formula & symmetry & case & theory & remark & volume [Å³ per atom] & experiment \\
\hline
orthorhombic Cd3TeS2 & Cmc21 & - & PBEsol & - & 27.6 & - \\
rhombohedral Co3Sn2 & R-3m & biaxially strained by +1.5% in the (0001) plane & PBE & doubtful & 16.0 & - \\
trigonal Ge2NbSbTe5 & P3m1 & - & rev-vdW-DF2 & - & 28.1 & - \\
monoclinic YGa4AlN6 & Cm & - & r2SCAN & - & 12.1 & - \\
4H-silicon carbide & P63mc & - & PBE & - & 10.5 & SiC (R3m): volume = 10.33 Å³/atom (diffraction) \\
VTaGe2 & Pmm2 & - & PBEsol & - & 15.3 & - \\
orthorhombic ZrWSi2 & Pmmm & at 9 GPa & r2SCAN & - & 15.2 & - \\
Ba2ZrSnO6 & P4/mmm & - & PBEsol & - & 14.4 & - \\
GeSc2SeTe3 & Imm2 & - & PBEsol & - & 26.6 & - \\
rhombohedral NbMoS2Se2 & R3m & - & rev-vdW-DF2 & - & 20.0 & - \\
zinc-blende indium antimonide & - & biaxially strained by +1.5% in the (001) plane & LDA & - & 34.1 & unstrained InSb (F-43m): volume = 33.85 Å³/atom (diffraction) \\
orthorhombic BaSrZr2O6 & Amm2 & +2.4% [001] uniaxial strain & rigid-ion Morse (force field) & doubtful & 14.7 & - \\